Computed values

With PET-OMat-S (machine-learned potential), we obtain for Cd4ZnS4Te in I-4m2 a G_VRH of 17.96 GPa, a VRH-averaged elastic modulus E of 48.20 GPa, an elastic constant C11 of 80.41 GPa, an elastic constant C12 of 27.78 GPa, an elastic constant C13 of 44.07 GPa and an elastic constant C33 of 64.84 GPa.
With GGA-PBEsol, we obtain for CuGeP2 in I-42d (remark: without LO-TO splitting) a maximum zone-center phonon frequency (no LO-TO splitting) of 357 cm^-1.
Calculations on a (100)-oriented surface of ZnCdS2 in Pmn2_1 (3.9 Å thick) with r²SCAN yield a calculated band gap of 3.06 eV.
With r²SCAN+rVV10, we obtain for MoZnO4 in P2/c a mean atomic volume of 10.8 Å³/atom. Experiment gives MoZnO4 (P-1) a volume of 14.27 Å³/atom (diffraction).
Calculations on ZnHfMg in P4/nmm with BEEF-vdW (remark: without LO-TO splitting) yield a maximum zone-center phonon frequency (no LO-TO splitting) of 259 cm^-1.
With PET-MAD-S 1.6 (machine-learned potential), we obtain for Hf2TiMoSi2 in P21/m a G_VRH of 92.05 GPa, a VRH-averaged elastic modulus E of 227.6 GPa, a Hill-averaged Poisson ratio of 0.236, a polycrystalline P-wave velocity of 5.385 km/s, a polycrystalline transverse sound velocity of 3.166 km/s and a Debye temperature (elastic) of 408.0 K.
With PET-OMAD-S (machine-learned potential), we obtain for a V_{Ga}[0] center in GaIr2Mg2 in P4/mbm (relative to the pure elements, supercell of 40 atoms) a formation enthalpy of 3.33 eV.
With vdW-DF3-opt2, we obtain for a neutral N vacancy in Ga2Al2NP3 in R3m (32-atom cell, from the pure elements) (remark: doubtful: it includes the strain energy of another functional's geometry) a formation enthalpy of 2.75 eV.
With optB88-vdW, we obtain for an Ir_{Te}[0] center in IrAsTe in Pmn2_1 (24-site supercell) (remark: doubtful: the moment doesn't fit the electron count, so bands are partly filled on this k-mesh) a net μ_spin per cell of 0.741 Bohr magnetons and a largest local spin magnetic moment μ_spin of 0.281 Bohr magnetons.
Calculations on a Zn_{Al} center in Al4CuRu3 in P4/mmm (x_Zn = 25%) with r²SCAN yield an a of 4.180 Å, a unit-cell parameter c of 6.028 Å, a mean distance between the dopant and its 14 nearest neighbours of 2.750 Å and a relative change in mean atomic volume of -0.022 %.
Calculations on Ti3Tl3Cs6Br16Cl2 in Cm (two dopants in close proximity) with r²SCAN (remark: doubtful: the cells may differ in a second way, such as a distortion that only some of them made, so their differences needn't come from the stated change) yield a d_min(Cl–Cl) of 3.480 Å.
Calculations on inverse Heusler CoFe2Si with PBEsol+SOC yield a net spin moment of 1.23 Bohr magnetons per atom. When it is measured, the saturation moment per atom is 1.248 μB (inverse Heusler Xa (Hg2CuTi type)).